Simulation summary

formula & symmetry & theory & result & experiment \\
\hline
tetragonal Tl$_2$NiBr$_5$ & I4mm, tetragonal & r²SCAN with spin–orbit coupling & magnetocrystalline anisotropy energy per unit volume 0.14 MJ/m³; magneto-crystalline anisotropy energy E$_{MCA}$ 0.21 meV per magnetic atom & - \\
tetragonal Ru$_2$Ge$_3$ & - & DFT-r2SCAN & atomic volume 15.3 Å³/atom & volume = 14.76 Å³/atom (diffraction) \\